Computed values

Ni3TeO6 (space group R3), -2% equibiaxial strain in (0001) by GGA-PBEsol (remark: doubtful: the gap is so narrow that the bands may be inverted) => hole effective mass m_h* harmonically averaged over directions 2.490 m_e
Ba2SnTiO6 (space group P4/mmm) by TPSS (remark: doubtful) => electron effective mass 0.41 m_e
MgZnO2 (space group P-4m2), -0.75% biaxial strain in the (001) plane by GW (G₀W₀@PBE) => calculated electronic band gap 3.60 eV; vs experimental value: Mg0.5Zn0.5O (alloy): band gap = 4.5 eV (film, metastable solid solution)
zinc-blende InP (space group F-43m), -2% equibiaxial strain in (001) by LDA => wavenumber of the lowest-lying optical phonon at the Brillouin zone centre (negative if imaginary) 312.5 cm^-1
Cd3HgS3Se (space group P3m1) by GGA-PBEsol => formation enthalpy -0.49 eV/atom
MnCo (space group Pmmn) by optB88-vdW (remark: doubtful) => average v_F 2.421 10⁵ m/s
Cd2MgSe3 (space group P3m1) by LDA => formation enthalpy -0.73 eV/atom
InGaSe2 (space group P-3m1) by r2SCAN+rVV10 (remark: without LO-TO splitting) => highest-frequency Γ mode without LO–TO splitting 273 cm^-1
AlTlMg2Cl8 (space group Cmmm) by PBE+D4 (remark: doubtful: it includes the strain energy of another functional's geometry) => formation enthalpy -1.56 eV/atom
NbTaC2 (space group Imm2), lattice fixed to that of TaNbN2 by GGA-PBE => avg. NN distance r_NN 2.236 Å, average distance from the C site to its 6 nearest neighbors 2.236 Å
Li3PS4 (space group I-42m), uniaxial strain ∥ [110]: -1% by GGA-PBEsol => strain-induced change in total energy 0.167 meV per atom, σ (uniaxial, tension positive) -0.282 GPa
Cu2O (space group Pn-3m) by LDA => hole effective mass m_h* harmonically averaged over directions 0.285 m_e; vs experimental value: hole mass = 0.58 m_e (cuprite)